LDA gives Al<sub>2</sub>NP (space group P3m1, #156) a formation energy of -0.92 eV per atom.
PBEsol gives Zn<sub>3</sub>PbSe<sub>2</sub>Te<sub>2</sub> (space group Cm, #8) ((010) in-plane biaxial strain of -1.2%) a volume of 27.3 Å³ per atom.
LDA gives NbWGe2 (space group Pmmm) (at 3 GPa) a calculated band gap of 0.00 eV.
PBE predicts that W3MoO12 (space group P4mm) (remark: doubtful: it includes the strain energy of another functional's geometry) has a formation energy of -2.12 eV per atom.
r2SCAN gives Cd<sub>2</sub>STe (space group P-4m2, #115) a volume of 30.1 Å³ per atom.
PBE gives alpha-elemental tin (remark: doubtful) a density of states within about 0.2 eV of the Fermi level of 0.086 states/eV per atom.
PBE gives CuNiRh (space group I4mm, #107) (ε<sub>biax</sub> = +2% in the (001) plane, all other strains zero) a magnetic moment of 0.48 μB per atom.
PET-OMAD-S (machine-learned potential) gives Sn<sub>2</sub>CuAgNi<sub>4</sub> (space group P4/mmm, #123) a volume of 13.4 Å³ per atom.
HSE06@PBE gives YCl<sub>3</sub> (yttrium trichloride) (space group P6<sub>3</sub>/m, #176) (under an applied pressure of 2 GPa) a calculated smallest direct gap of 5.585 eV.
HSE06@PBE predicts that InAlN2 (space group P3m1) has a calculated band gap of 1.30 eV. As measured, Al0.5In0.5N (alloy, wurtzite, P63mc) has an optical gap of 2.56 eV (film, sputtered on sapphire, degenerate n-type 10^20-10^21 cm-3, Burstein-Moss shifted).
PBEsol predicts that V<sub>2</sub>ZrHfO<sub>8</sub> (space group C222, #21) (same cell size and shape as HfZrSi<sub>2</sub>O<sub>8</sub>) has a density of states within about 0.4 eV of the Fermi level of 0.389 states/eV per atom, a spin polarisation near the Fermi level of 85.22 % and a largest spin moment on one atom of 0.918 μB.
PBEsol predicts that RuZrSr<sub>2</sub>O<sub>6</sub> (space group I4/m, #87) (ε<sub>biax</sub> = -4.5% in the (001) plane, all other strains zero) has a spin polarisation near the Fermi level of -86.31 %, a largest spin moment on one atom of 1.361 μB, an energy relative to the unstrained cell of 72.05 meV/atom and a mean in-plane stress, positive in tension of -21.53 GPa.
PET-OMat-S (machine-learned potential) predicts that MgCdS2 (space group R3m) (-2% biaxial strain in the (0001) plane) has a volume of 24.0 Å³ per atom.
r2SCAN predicts that Ti2CGe MAX phase (space group P63/mmc) has a density of 5.621 g/cm³, a mean distance to the nearest neighbour of 2.277 Å, a lattice constant a of 3.088 Å, a lattice constant c of 12.91 Å and a mean distance from the Ge site to its 12 nearest neighbours of 2.910 Å. When it is measured, the density is 5.68 g/cm³ (theoretical density from lattice parameters) and a = 3.079, c = 12.93 Å (H-phase, X-ray diffraction).
HSE06@PBE predicts that SnSi<sub>3</sub> (space group P-4m2, #115) has a calculated smallest direct gap of 1.006 eV.
revTPSS predicts that rock-salt rubidium bromide (under an applied pressure of 4 GPa) has a volume of 35.0 Å³ per atom. Experiment gives RbBr (Fm-3m) at ambient pressure a volume of 40.65 Å³/atom (diffraction).
PBEsol gives MoW<sub>2</sub>O<sub>9</sub> (space group Cmmm, #65) a volume of 14.9 Å³ per atom.
PBEsol gives MgSc<sub>2</sub>S<sub>4</sub> (magnesium scandium sulfide) (space group Fd-3m, #227) a lattice constant a of 10.57 Å, a density of 2.724 g/cm³ and a mean distance to the nearest neighbour of 2.473 Å. In experiments on it, a = 10.627 Å (diffraction).
PBE+U gives CoMn<sub>7</sub>O<sub>12</sub> (space group R-3, #148) a lattice constant a of 10.63 Å and a lattice constant c of 6.369 Å.
PBEsol predicts that CoCs<sub>2</sub>S<sub>2</sub> (space group Ibam, #72) has a density of 4.349 g/cm³, a mean distance to the nearest neighbour of 2.696 Å, a lattice constant a of 7.249 Å, a lattice constant b of 13.66 Å, a lattice constant c of 5.999 Å and a mean distance from the Co site to its 4 nearest neighbours of 2.270 Å.
PET-OMAD-S (machine-learned potential) gives Hg<sub>2</sub>PdPt (space group C2/m, #12) a lowest optical phonon at the zone centre (negative if imaginary) of 75.41 cm⁻¹.
LDA predicts that MgTe (space group Fm-3m) (started as P3221) (remark: doubtful: it includes the strain energy of another functional's geometry) has an energy relative to the rocksalt structure of 2.25 meV/atom.
PBE gives Ni<sub>3</sub>Pt<sub>3</sub>Fe<sub>2</sub> (space group C2/m, #12) ((001) in-plane biaxial strain of +2%) a lattice constant a of 17.75 Å, a lattice constant b of 2.750 Å, a lattice constant c of 4.432 Å, a density of 13.45 g/cm³, a mean distance to the nearest neighbour of 2.580 Å and a shortest distance from Pt to its first shell of neighbours of 2.594 Å.
r2SCAN gives Zr4S7Se (space group R3m) a formation energy of -1.79 eV per atom.